Simulation summary

- MgVI₄, two-dimensional structure: HSE06 hybrid DFT electron affinity 2.9 eV
- Pt₅B₂ (P1̄, No. 2), neutral boron vacancy defect (v_B), 28-atom supercell: DFT (PBEsol) density of states within about 0.4 eV of the Fermi level 0.413 states/eV per atom
- BiSbTe₃ (P2₁/m, No. 11), two-dimensional structure, 1 ML: rev-vdW-DF2 electron affinity 4.5 eV
- YScIr (Pnma, No. 62): DFT (PBEsol) theoretical band gap 0.0 eV
- ZrS₂ (zirconium(IV) sulfide) (P2₁/m, No. 11), (100) slab, 4.8 Å slab: HISS ionization potential 6.9 eV [experiment: ZrS2 (P-3m1): ionisation energy 6.9 eV (single crystal, (001) face, photoemission threshold)]
- Sc4AsTe2Se2 (C2/m): WC (remark: doubtful: it includes the strain energy of another functional's geometry) formation energy -1.4 eV/atom
- Ba4Sr2O5N (C2/c), far pair: r2SCAN meta-GGA (remark: doubtful: it includes the strain energy of another functional's geometry) interaction energy of the pair (negative for attraction) -0.059 eV
- Li₂PtBr₆ (P3̄1m, No. 162), two-dimensional structure, layer count 3: DFT-LDA electron affinity 5.3 eV
- La₂BiSbO₈ (C2, No. 5): DFT (PBEsol) reflectance at 589 nm 19.74 %, refractive index at 589 nm 2.540, extinction coefficient at 589 nm 0.356, refractive index at 193 nm 2.469, extinction coefficient at 193 nm 1.007
- AuAl(110) slab (I4/mcm, No. 140), 12.3 Å slab: DFT (PBEsol) work function 4.4 eV
- Ca₅Sb₃ (P6₃/mcm, No. 193), lead-for-antimony substitution (Pb_Sb), sublattice concentration 1/12: PET-MAD-S 1.6 (machine-learned potential) substitution energy 1.1 eV
- CsGeSbBr₆ (P312, No. 149): DFT (PBEsol) (remark: without LO-TO splitting) highest zone-center phonon 192 cm-1
- Ti₃SiN₂ (P6₃/mmc, No. 194), neutral oxygen interstitial (Oᵢ), 48-atom supercell: HSE06 hybrid DFT density of states within about 0.4 eV of the Fermi level 0.286 states/eV per atom
- beta-PbO2 (P42/mnm), Mg substituting for Pb, 12.5% Mg: DFT (PBEsol) net spin moment of the cell 1.986 μB, largest spin moment on one atom 0.256 μB
- In₂Se (indium(I) selenide) (Cmcm, No. 63), (001) slab, 12.0 Å slab: HSE06 hybrid DFT density of states within about 0.2 eV of the Fermi level 0.175 states/eV per atom
- MnCo₂Sn (Fm3̄m, No. 225), magnesium-for-manganese substitution (Mg_Mn), sublattice concentration 1/8: DFT (PBEsol) density of states within about 0.4 eV of the Fermi level 0.494 states/eV per atom, spin polarisation near the Fermi level 43.20 %, net spin moment of the cell 35.29 μB, largest spin moment on one atom 3.165 μB
- HfTi₂NbN₄ (P4mm, No. 99), neutral titanium vacancy defect (v_Ti) (site 1 of 2), 32-atom supercell: r2SCAN meta-GGA mean outward shift of the defect site's first shell of neighbours 0.047 Å, largest shift of a host atom 0.097 Å
- Ni₅SiAs (P4/mmm, No. 123): OFR2 density of states within about 0.4 eV of the Fermi level 0.536 states/eV per atom
- Sr3SeS2 (P-3m1): r2SCAN meta-GGA (remark: doubtful) electron effective mass 0.41 m_e
- Ba6PtS5 (C2/m), P substituting for S (site 3 of 3), 1 in 15: r2SCAN meta-GGA net spin moment of the cell 1 μB
- Zr₂Sn₃S₅Se₅ (P3m1, No. 156), arsenic-for-selenium substitution (As_Se) (site 5 of 5), sublattice concentration 1/15: rVV10 (remark: doubtful) substitution energy 2.0 eV
- NiSb2 (Pa-3), (001) surface, 6.2 Å film: r2SCAN meta-GGA work function 4.5 eV
- Pd₃Zn₂O₈(110) slab (C2/m, No. 12), 10.0 Å slab: HISS theoretical band gap 2.4 eV
- CsBC₄N₄ (C2/c, No. 15), cadmium-for-boron substitution (Cd_B), sublattice concentration 1/4: r2SCAN+D3(BJ) net spin moment of the cell 1 μB, largest spin moment on one atom 0.112 μB